First-principles data

When LuScO3 (space group R3m) is calculated with GGA-PBEsol, the lowest optical phonon frequency at Γ (imaginary shown as negative) is 120.8 cm⁻¹.

When Ti2Nb2Co5Ni (space group P4/mmm) is calculated with LDA, the net spin moment is 0.3 Bohr magnetons per atom.

When TaWTe8 (space group P422) ([001] axis strained uniaxially by -1.5%) is calculated with r²SCAN, the mean atomic volume is 30 A^3/atom.

When Mg2PCl (space group P3m1) is calculated with GGA-PBE, the E_form is -1.1 eV atom⁻¹.

We ran r²SCAN on PbZnSnSe4 (space group I-4) and found that its electron effective mass m* is 0.54 m_0.

When a sheet of W2Se3S (+2% uniaxial strain along a shortest lattice vector) is calculated with GGA-PBE, the electron affinity χ is 3.7 eV.

When wurtzite AlP ([1-100] axis strained uniaxially by -2%) is calculated with GGA-PBEsol, the mean atomic volume is 20 A^3/atom.

When δ-WN (space group P-6m2) is calculated with PET-MAD-S 1.6 (machine-learned potential), the mean atomic volume is 10 A^3/atom. As measured, it has a volume of 10.23 Å³/atom (diffraction).

When Hf4CN2 (space group I-4m2) (biaxially strained by -2.4% in the (100) plane) is calculated with GGA-PBEsol, the length of lattice vector c is 8.887 angstrom, the density is 13.90 g/cc, the ⟨d_NN⟩ is 2.178 angstrom, the shortest N nearest-neighbour distance is 2.141 angstrom, the maximum distance from N to its first-shell neighbors is 2.302 angstrom and the lattice strain perpendicular to the (100) planes is 1.941 %.

We ran GGA-PBEsol on CuAu-ordered GaAlN2 (space group P-4m2) (remark: without LO-TO splitting) and found that its highest-frequency Γ mode without LO–TO splitting is 689 cm⁻¹.

We ran vdW-DF on SrCaTi2O6 (space group I-42m) (at a pressure of 12 GPa) and found that its mean atomic volume is 11 A^3/atom.

We ran GGA-PBE on ScYAl2O6 (space group R32) (at a pressure of 6 GPa) and found that its mean atomic volume is 10 A^3/atom.